According to rev-vdW-DF2, Ta substituting for Mo in WMoTe4 (P-6m2) (1 in 4) has a unit-cell edge length a of 3.559 Å, a c lattice constant of 13.93 Å, a ⟨d_NN⟩ (dopant site, 6-fold coordination) of 2.768 Å and a relative variation of the volume per atom of 0.210 %.

According to PBE+D3(BJ), NbSnS2Se2 (Cm) has a mean interlayer distance of 5.714 Å.

When Ti3Ag (P4/mmm) is measured, the volume is 17.31 Å³/atom (diffraction). At the DFT (r2SCAN) level, Ti3Ag (Pm-3m) shows a mean atomic volume of 17.0 Å3/atom.

At the DFT (r2SCAN) level, Ni substituting for Li in NaLiTaNbO6 (R3) (1 in 4) (remark: doubtful) shows a ΔE_sub of 3.91 eV.

According to DFT (PBE), manganese substituting for molybdenum in C15 ZrMo2 (1 in 16) (remark: doubtful: it includes the strain energy of another functional's geometry) has a ΔE_sub of 0.21 eV.

At the DFT (r2SCAN) level, the (001) surface of tin disulfide (Fd-3m) (10.4 Å film) shows a surface energy σ of 0.39 J m⁻².

According to SCAN, zinc substituting for lithium in RbLi2H3 (P-3m1) (1 in 8) (remark: doubtful: it includes the strain energy of another functional's geometry) has a ΔE_sub of 2.13 eV.

At the HSE06@PBE level, a 2D sheet of In3Se2S shows a theoretical bandgap energy of 2.30 eV.

According to RPBE, the (010) surface of ZrTiN2 (Pmmn) (8.8 Å film) has a WF of 2.20 eV.

According to DFT (PBEsol), a neutral selenium-on-bismuth antisite defect (next to 1 Se and 5 Te) in a sheet of Bi2Sb2SeTe5 (20-atom cell) has a thickness between the outermost atoms of 7.368 Å, an average outward displacement of the defect's nearest neighbors of 0.063 Å and a maximum change in position of a host atom of 0.728 Å.

According to DFT-LDA, MnFe3 (Pm-3m) (remark: doubtful) has a mean atomic volume of 9.7 Å3/atom.

According to r2SCAN+SOC, titanium substituting for niobium in Nb2CN (R-3m) (25% Ti) has a density of electronic states g(E) within roughly 0.4 eV on either side of the Fermi level of 0.331 states/eV per atom.

According to DFT (PBEsol), a (0001) surface slab of cobalt (about 8 Å thick, with Cu for the outermost Co) has a ⟨d_NN⟩ of 2.413 Å, a thickness between the outermost atoms of 6.075 Å and a distance from a substituted site to the nearest host atom in the film of 2.521 Å.

As measured, W0.5Mo0.5Se2 (monolayer, P63/mmc) has an optical gap of 1.57 eV (monolayer, 300 K, photoluminescence). According to HSE06@PBE, a 2D sheet of ordered W0.5Mo0.5Se2 (Pmma) (2 layers) has a theoretical bandgap energy of 1.65 eV.

At the DFT-LDA level, a neutral vacant aluminum site (next to 1 As and 3 P) in GaAl2PAs2 (P3m1) (24-atom cell, from the pure elements) (remark: doubtful: it includes the strain energy of another functional's geometry) shows a formation enthalpy of 4.60 eV.

According to r2SCAN+D3(BJ)-ATM, the (010) surface of YScInN3 (Imm2) (9.5 Å film) has an ionization potential of 3.93 eV.